At the r²SCAN level, triclinic rhenium tetraphosphide (space group P-1) shows a bulk modulus of 167 GPa. According to r²SCAN+rVV10, Cd2SeS (space group P3m1) has a bulk modulus of 58 GPa. According to r²SCAN+rVV10, tetragonal calcium metaantimonate (space group P42/mnm) has a bulk modulus of 177 GPa. At the r²SCAN+rVV10 level, hexagonal BaThN2 (space group P63/mmc) shows a bulk modulus of 117 GPa. According to r²SCAN+rVV10, monoclinic LiUO2(BO3) (space group P21/c) has a bulk modulus of 72 GPa. According to r²SCAN+rVV10, monoclinic CdZr(AsO4)2 (space group C2/m) has a bulk modulus of 67 GPa. At the r²SCAN level, Ti2Rh6B (space group Fm-3m) shows a bulk modulus of 251 GPa. At the r²SCAN level, tetragonal Cd5OS4 (space group I-4) shows a bulk modulus of 68 GPa. According to r²SCAN, NdPtAl3 (space group I4mm) has a bulk modulus of 102 GPa. At the r²SCAN+rVV10 level, monoclinic Hg8Cd3OsTe8S4 (space group Cm) shows a bulk modulus of 33 GPa. According to r²SCAN+U, triclinic nickel metavanadate (space group P-1) has a bulk modulus of 108 GPa. According to r²SCAN+rVV10, orthorhombic CaPdBi (space group Pnma) has a bulk modulus of 69 GPa. At the r²SCAN level, hexagonal Sc2AsS (space group P63/mmc) shows a bulk modulus of 96 GPa. According to r²SCAN, L12 Pt3Ga (space group Pm-3m) has a bulk modulus of 241 GPa. At the r²SCAN level, monoclinic NiRhAs6 (space group C2/m) shows a bulk modulus of 114 GPa. According to r²SCAN, monoclinic Cu11In9 (space group P2/m) has a bulk modulus of 99 GPa. At the r²SCAN+rVV10 level, tetragonal Ti8N5 (space group P-4m2) shows a bulk modulus of 224 GPa. At the r²SCAN level, tetragonal GdCoSi (space group P4/nmm) shows a bulk modulus of 92 GPa. At the r²SCAN level, orthorhombic Hf3BeN (space group Cmcm) shows a bulk modulus of 159 GPa. According to r²SCAN+rVV10, tetragonal ditungsten boride (space group I4/mcm) has a bulk modulus of 354 GPa. According to r²SCAN, rhombohedral Pt3Te2 (space group R32) has a bulk modulus of 118 GPa. According to r²SCAN, rhombohedral Mg2Sc3CrS8 (space group R-3m) has a bulk modulus of 77 GPa. At the r²SCAN level, SmCo9Si4 (space group I4/mcm) shows a bulk modulus of 199 GPa. At the PBEsol level, rhombohedral V5Ga2C3 (space group R-3m) shows a bulk modulus of 207 GPa. At the r²SCAN+rVV10 level, SrAg (space group P63/mmc) shows a bulk modulus of 24 GPa. According to r²SCAN+U, spinel Cu2GeO4 (space group I41/amd) has a bulk modulus of 122 GPa. At the r²SCAN+rVV10 level, kesterite AgCuZnSnS4 shows a bulk modulus of 73 GPa. According to r²SCAN, CoNi3Si4 (space group Pm) has a bulk modulus of 190 GPa. According to r²SCAN, orthorhombic Ni6SiB2 (space group Immm) has a bulk modulus of 243 GPa. At the r²SCAN level, zircon terbium vanadate shows a bulk modulus of 143 GPa. Experiment gives it a bulk modulus of 122 GPa (zircon, powder, 300 K, high-pressure synchrotron XRD). At the r²SCAN level, tetragonal Cu2BeSiSe4 (space group I-4) shows a bulk modulus of 76 GPa. At the r²SCAN+rVV10 level, monoclinic Cu2CdSnSe3S (space group Cm) shows a bulk modulus of 66 GPa.